Simulation summary

Compound  Symmetry  System  Method  Remark  Result  observed
Mg2HfSnO6  R3  V substituting for Hf, 1 in 4  HSE06  doubtful  computed widest gap near the Fermi level 2.979 eV  -
InGa₆P₃As₄  R3m, rhombohedral  Fe-for-Ga substitution (site 1 of 6), substituted fraction x = 1/18  BEEF-vdW  doubtful: the moment doesn't fit the electron count, so bands are partly filled on this k-mesh  computed widest gap near the Fermi level 0.234 eV; computed gap between filled and empty levels 0.000 eV  -
TeBr4  C2/c  -  DD-r2SCANH  -  computed widest gap near the Fermi level 3.632 eV; computed gap between filled and empty levels 3.632 eV  -
InAl₅As₆  R3, rhombohedral  neutral vacant As site (site 1 of 4), simulation box of 24 atoms  HSE06  doubtful  computed widest gap near the Fermi level 0.844 eV; net spin moment of the cell 1 μB  -
BeCd₃Se₄  P4̄3m, cubic  Ga-for-Cd substitution, substituted fraction x = 1/12  r2SCAN  -  computed widest gap near the Fermi level 1.424 eV; computed gap between filled and empty levels 0.000 eV  -
Mg₂CdS₂Se  Cmc2₁, orthorhombic  Au-for-Mg substitution, substituted fraction x = 1/12  r2SCANh  -  computed widest gap near the Fermi level 1.865 eV; computed gap between filled and empty levels 0.929 eV; net spin moment of the cell 1 μB; largest spin moment on one atom 0.270 μB  -
Ga₄Al₄PAs₇  R3, rhombohedral  -  r2SCAN  -  computed widest gap near the Fermi level 0.334 eV; computed gap between filled and empty levels 0.334 eV  -
zircon-type LaVO₄  -  Ca-for-La substitution, substituted fraction x = 1/6  HSE06  -  computed widest gap near the Fermi level 4.350 eV; computed gap between filled and empty levels 0.000 eV; net spin moment of the cell 1 μB  undoped LaVO4 (monoclinic monazite, P21/c): band gap = 3.5 eV (powder)
InGa₂Al₂N₅  Imm2, orthorhombic  neutral Ga-on-Al antisite defect, simulation box of 30 atoms  HISS  -  computed widest gap near the Fermi level 3.766 eV; computed gap between filled and empty levels 3.766 eV  -
MgZn₃Se₂Te₂  Cm, monoclinic  P-for-Te substitution (next to 2 Mg and 2 Zn), 8.33% P substitution  HSE06  -  computed widest gap near the Fermi level 1.375 eV; computed gap between filled and empty levels 0.000 eV  -
AlPS₃Se  P1, triclinic  -  HSE06  -  computed widest gap near the Fermi level 3.123 eV; computed gap between filled and empty levels 3.123 eV  -
ScAl2B3N6  Cm  O substituting for N (site 3 of 6), 8.33% O  DD-RSH-CAM  -  computed widest gap near the Fermi level 1.786 eV; computed gap between filled and empty levels 1.776 eV; net spin moment of the cell 1 μB; largest spin moment on one atom 0.130 μB  -
MgCu₂SiS₃Se  Cm, monoclinic  O-for-S substitution (site 1 of 2), substituted fraction x = 1/15  GW (G₀W₀@r2SCAN)  -  computed widest gap near the Fermi level 2.291 eV; computed gap between filled and empty levels 2.291 eV  -
Na₂H₆PtO₆  P3̄, trigonal  -  HSE06+D3(BJ)  -  computed widest gap near the Fermi level 4.475 eV; computed gap between filled and empty levels 4.475 eV  -
AlICl6  P21  Br substituting for Cl (site 6 of 6), 1 in 24  mTASK  -  computed widest gap near the Fermi level 3.065 eV; computed gap between filled and empty levels 3.065 eV  -
fergusonite LuNbO₄  C2/c, monoclinic  -  HSE06  -  computed widest gap near the Fermi level 5.149 eV; computed gap between filled and empty levels 5.149 eV  -